DFT results

GGA-PBEsol gives AuRb2Cs3SbP (space group R3m) a volume of 38.2 Å³/atom.
BEEF-vdW gives ZnCo2Lu3 (space group P4/mmm) a volume of 19.0 Å³/atom.
HSE gives Cs2GeClBr3 (space group Immm) a volume of 38.3 Å³/atom.
rev-vdW-DF2 predicts that SnZnSe2 (space group P3m1) (at 6 GPa) has a volume of 24.2 Å³/atom.
r²SCAN gives Fe2MnSi3 (space group Cmmm) a volume of 13.2 Å³/atom.
SCAN+rVV10 gives AuAgS (space group Ima2) (remark: doubtful: the cell isn't fully relaxed) a volume of 22.3 Å³/atom.
PET-OMat-S (machine-learned potential) gives TlCu2Se2 (space group I4/mmm) a volume of 21.5 Å³/atom.
r²SCAN predicts that RuLaBa2O6 (space group R-3) (-1.6% [1-100] uniaxial strain) has a volume of 15.7 Å³/atom. In the lab, unstrained RuLaBa2O6 (P-1) shows a volume of 15.59 Å³/atom (diffraction).
SCAN gives LuSeH (space group P-6m2) a volume of 15.3 Å³/atom.
GGA-PBEsol predicts that Cr5MgSe8 (space group F-43m) has a volume of 20.8 Å³/atom.
r²SCAN gives SnCdCu2S3Se (space group Cc) a volume of 22.2 Å³/atom.
r²SCAN predicts that LuMg4La3 (space group P4/mmm) ((001) in-plane biaxial strain of +2.25%) has a volume of 30.4 Å³/atom.
PET-OMAD-S (machine-learned potential) gives Zn3MgSe2Te2 (space group Cmm2) a volume of 26.2 Å³/atom.
DFT-LDA gives AlAu4Mg3 (space group I4/mmm) a volume of 16.4 Å³/atom.
r²SCAN predicts that Zn2Hg2MgTe5 (space group F222) has a volume of 32.3 Å³/atom.
HSE12+SOC gives CaMg (space group Pm-3m) a volume of 31.7 Å³/atom.